First-principles data

crystal & symmetry & case & experiment & functional & remark & energy of formation [eV/atom] \\
\hline
monoclinic manganese phosphorus trisulfide & C2/m, #12 & - & - & PBEsol & - & -0.4 \\
brownmillerite-type dicalcium ferrite & - & - & formation enthalpy -2124.2 kJ/mol (298 K) & PBE & - & -2.1 \\
orthorhombic Ag8SnSe6 & - & - & formation enthalpy -320 kJ/mol (from the EMF of concentration cells) & RPBE & it relaxed far from the starting structure & -0.1 \\
orthorhombic chromium monoboride & - & - & formation enthalpy -75.4 kJ/mol (orthorhombic) & rVV10 & - & -0.5 \\
hexagonal K3SmGa3B12S12I & P6322, #182 & - & - & vdW-DF3-opt2 & - & -0.8 \\
cochromite (cobalt chromite) & - & - & formation enthalpy -1430 kJ/mol, or -2.12 eV/atom (298 K, thermochemical tables) & HSE06+D3 & D3 may have made this false & -2.2 \\
orthorhombic La4FeSb2Se10 & Pbcm, #57 & - & - & HSE06 & - & -1.5 \\
L21 Ni2MnGa & - & - & formation enthalpy -119.2 kJ/mol (298 K, direct reaction calorimetry) & rev-vdW-DF2 & - & -0.3 \\
orthorhombic Cu3SbSe3 & Pnma, #62 & - & formation enthalpy -164 kJ/mol (298 K, EMF) & PBEsol & - & -0.1 \\
AlB2-type HfB2 & P6/mmm & - & formation enthalpy -80 kcal/mol, or -1.16 eV/atom (298 K) & PBE+D3 & - & -1.1 \\
mullite-type Bi2Ga4O9 & - & - & - & PBE+D3 & - & -1.7 \\
Fe2P-type palladium silicide & - & - & formation enthalpy -240 kJ/mol (298 K) & OFR2 & - & -0.7 \\
cubic Laves phase GdIr2 & - & - & formation enthalpy -210 kJ/mol (powder, direct synthesis calorimetry) & MACE-MPA-0 (a learned potential that was trained on PBE), at its own relaxed structure and not DFT's & - & -0.8 \\
chalcopyrite copper gallium sulfide & - & - & - & r2SCAN0 & - & -0.8 \\
orthorhombic Pb4V2O4(Se2O5)(SeO3)4 & Fdd2, #43 & - & - & PBE+U & - & -1.5 \\
beta-strontium cyanamide & - & - & SrCN2 (phase not stated): formation enthalpy -0.786 eV/atom (298 K) & rVV10 & - & -0.9 \\
B20 iron germanide & - & - & - & HSE06 & - & 0.1 \\
trigonal SrBi2O6 & P-31m, #162 & - & - & PBE0 & - & -1.3 \\
monoclinic KSb & P21/c, #14 & - & formation enthalpy -83 kJ/mol (298 K, thermochemical tables) & SCAN & - & -0.5 \\
tetragonal palladium(II) selenide & P42/mbc, #135 & - & - & HSE06 & - & -0.5 \\
orthorhombic strontium zirconate & Pnma, #62 & - & formation enthalpy -1778.2 kJ/mol (298 K) & MS2 & - & -3.4 \\
monoclinic Li3NiCoMnO6 & C2, #5 & - & - & revPBE & - & -1.5 \\
K2Ca(CO3)2 & R-3m & - & - & SCAN & - & -2.2 \\
body-centered tetragonal niobium dioxide & I41/a, #88 & - & formation enthalpy -799.3 kJ/mol (298 K) & BEEF-vdW & - & -2.5 \\
Sr-åkermanite (strontium magnesium disilicate) & P-421m, #113 & - & formation enthalpy -921.74 kcal/mol (298 K) & vdW-DF2 & - & -3.3 \\
rhombohedral nickel carbonate & R-3c, #167 & - & formation enthalpy -664 kJ/mol, or -1.376 eV/atom (298 K) & HSE06+D3 & D3 may have made this false & -1.5 \\
orthorhombic barium manganese fluoride & Cmc21, #36 & - & - & r2SCAN+U & - & -3.6 \\
B2 thallium chloride & - & structure relaxed with r2SCAN+rVV10 & formation enthalpy -204.1 kJ/mol (298 K) & RPA & - & -1.2 \\
wurtzite zinc oxide & P63mc, #186 & - & formation enthalpy -350.46 kJ/mol (zincite, 298 K) & LDA & - & -1.7 \\
orthorhombic cesium lithium sulfate & Pnma, #62 & - & - & BEEF-vdW & - & -1.9 \\
cubic yttrium gallium garnet & Ia-3d, #230 & - & - & optB86b-vdW & - & -2.7 \\
delta-YH2 & Fm-3m & - & formation enthalpy -228 kJ/mol & SCAN & - & -0.8 \\